According to DFT (PBEsol), CoNiAs in F-43m, no. 216 has a bulk modulus K of 190 GPa.
According to N12, ordered Mg0.5Cd0.25Hg0.25Se in Cm, no. 8 has a bulk modulus K of 47 GPa.
At the PET-MAD-S 1.6 (machine-learned potential) level, ordered Hg0.75Zn0.25Se in I-42m, no. 121 shows a bulk modulus K of 50 GPa.
At the PET-OMat-S (machine-learned potential) level, SrZnBiH in P3m1 shows a bulk modulus K of 39 GPa.
At the DFT (r2SCAN) level, TaCrMo4C4 in P2/m, no. 10 shows a bulk modulus K of 278 GPa.
According to PET-MAD-S 1.6 (machine-learned potential), Hf2ZrW3N6 in P3, no. 143 has a bulk modulus K of 284 GPa.
According to DFT (PBEsol), ordered Cd0.8Zn0.2O in R3m, no. 160 has a bulk modulus K of 108 GPa.
At the PET-OMat-S (machine-learned potential) level, AgCuAlInTe4 in I-4 shows a bulk modulus K of 43 GPa.
At the PET-MAD-S 1.6 (machine-learned potential) level, IrPd5 in P-6m2, no. 187 shows a bulk modulus K of 191 GPa.
According to EAM (force field), MoCo5 in P-62m, no. 189 has a bulk modulus K of 170 GPa.
According to DFT (r2SCAN), CdZr3 in Fmmm, no. 69 has a bulk modulus K of 96 GPa.
At the PET-OMat-S (machine-learned potential) level, LaScNi4 in P6/mmm shows a bulk modulus K of 97 GPa.
According to DFT (PBEsol), ordered Nb5Mo0.5W0.5 in C2/m, no. 12 has a bulk modulus K of 199 GPa.
According to EAM (force field), Ti2MoCu in P4/mmm, no. 123 (remark: doubtful: it relaxed to a cell whose proportions differ from the given one's by over 8%) has a bulk modulus K of 134 GPa.
At the DFT (PBEsol) level, ZrTi2Mn in P4/mmm, no. 123 shows a bulk modulus K of 130 GPa.
At the MACE-MPA-0 (machine-learned potential) level, Ca3Cu7MgZn in R3m shows a bulk modulus K of 61 GPa.
At the MACE-MPA-0 (machine-learned potential) level, Ti3Mo2 in R-3m, no. 166 shows a bulk modulus K of 148 GPa.
According to PET-MAD-S 1.6 (machine-learned potential), Ta3PdPt2 in P4/mmm, no. 123 has a bulk modulus K of 226 GPa.
According to BEEF-vdW, Sb2Se3 in C2/m, no. 12 has a bulk modulus K of 17 GPa. Experiment gives Sb2Se3 (Pnma) a bulk modulus of 32.7 GPa (powder, pressure-volume equation of state).
At the r2SCAN+D3(BJ) level, Ti3S4Te2 in C2/m, no. 12 shows a bulk modulus K of 29 GPa.
According to DFT (r2SCAN), TaRh3 in R-3m, no. 166 has a bulk modulus K of 287 GPa.
At the PET-MAD-S 1.6 (machine-learned potential) level, Ti3VC2P2 in P3m1, no. 156 shows a bulk modulus K of 187 GPa.
At the EAM (force field) level, Ag5Cu2 in I4/mmm shows a bulk modulus K of 111 GPa.
At the DFT (PBEsol) level, Au5Ag4Zn4 in I4/m, no. 87 shows a bulk modulus K of 137 GPa.